Q: What does HSE give for X2 phase yttrium orthosilicate?
A: The theoretical least direct gap is 6.51 eV and the theoretical band gap with spin-orbit coupling is 6.51 eV.
In the lab, it shows an optical gap of 6.69 eV (8 K).

Q: What does phonons alone in r2SCAN, at 300 K give for Tm2Ru in I4/mcm?
A: The mean free path of electrons at 300 K in r2SCAN, with any correction for spin-orbit coupling is 7.7 nm and the phonon-limited resistivity at 300 K is 31.61 μΩ cm.